Computed values

ScNi2Zn in #123, on the lattice of TiNi2Zn by HSE06 hybrid DFT -> calculated band-gap energy 0.0 eV
Tl2InBr4Cl in I4mm, on the lattice of Cs2InBr4Cl by HSE06 hybrid DFT -> calculated band-gap energy 4.1 eV
InFeGaF6 in #5, spins up-down-up-down by WC -> calculated band-gap energy 0.2 eV
SrMgSCl2 in #10 by SOGGA11-X -> calculated band-gap energy 6.0 eV
modified spinel Zn2SiO4 by HSE06 hybrid DFT -> calculated band-gap energy 4.1 eV [measured: Zn2SiO4 (willemite, R-3): band gap 5.4 eV]
NiPtBi3 in #11, at 4 GPa by HSE06 hybrid DFT -> calculated band-gap energy 0.0 eV
Ta5W2 in #139 by revTPSS -> calculated band-gap energy 0.0 eV
Ga4AlAsP4 in #44, +6.75% shear strain between [100] and [010] by HSE06 hybrid DFT -> calculated band-gap energy 1.8 eV
TiPt2Se3Te3 in #157, +2.4% biaxial strain in the (0001) plane by r2SCAN+D3(BJ) -> calculated band-gap energy 0.0 eV
Nb2SnReSe8 in #8, +2.25% uniaxial strain along [010] by DFT-LDA -> calculated band-gap energy 0.0 eV
KAgHgS2 in #12 by GW (G₀W₀@HSE06) -> calculated band-gap energy 1.5 eV
C2N2 in #61, at 2 GPa by vdW-DF3-opt2 -> calculated band-gap energy 4.3 eV
LiFeS2 in I-42d by GW (G₀W₀@HSE06) -> calculated band-gap energy 3.4 eV
Y2Ir2Co in #71, at 10 GPa by PBEsol+DMFT -> calculated band-gap energy 0.0 eV
Ta2GaCl6 in #12 by DFT-LDA -> calculated band-gap energy 0.0 eV
Pb5SnS5Te in #156, -0.5% biaxial strain in the (0001) plane by HSE06 hybrid DFT -> calculated band-gap energy 0.3 eV
C6H8O4 in P1, at 4 GPa by evGW0@PBEsol -> calculated band-gap energy 6.3 eV
MnCl2 in #125 by optB88-vdW -> calculated band-gap energy 1.7 eV
Al7PSb6 in #119 by HSE06 hybrid DFT -> calculated band-gap energy 1.4 eV
D03 Fe3Ge, no spin by PBEsol+SOC -> calculated band-gap energy 0.0 eV
Ta3Ni4 in #139, +1.6% biaxial strain in the (110) plane, other dimensions held by GGA-PBEsol -> calculated band-gap energy 0.0 eV
Hf4PtPd in #123 by HSE06 hybrid DFT -> calculated band-gap energy 0.0 eV
AlGaN2 in #164 by MN15 -> calculated band-gap energy 5.3 eV
In2PSb in P-4m2, at 6 GPa by HSE06 hybrid DFT -> calculated band-gap energy 0.0 eV
Zn2SSe in #8, +1% uniaxial strain along [100], other dimensions held by GGA-PBEsol -> calculated band-gap energy 1.5 eV
ZnCd7SeTe7 in #25 by GGA-PBEsol -> calculated band-gap energy 0.5 eV
In5AlAs4Sb2 in #25 by DFT-LDA -> calculated band-gap energy 0.0 eV
Sn3S in #25, +3% biaxial strain in the (001) plane, other dimensions held by r2SCAN meta-GGA -> calculated band-gap energy 0.0 eV
zircon-type LuVO4 in #141, +1% uniaxial strain along [110], other dimensions held by HSE06 hybrid DFT -> calculated band-gap energy 4.4 eV [measured: unstrained LuVO4 (I41/amd): band gap 3.87 eV (luminescence excitation spectra)]
VFe2Pd6 in #69, -3% uniaxial strain along [001] by GGA-PBEsol (remark: doubtful) -> calculated band-gap energy 0.0 eV
YNiMn in Pmma by r2SCAN meta-GGA -> calculated band-gap energy 0.0 eV
BaNiO2 in #63, +2.4% biaxial strain in the (100) plane, other dimensions held by r2SCAN50 -> calculated band-gap energy 6.7 eV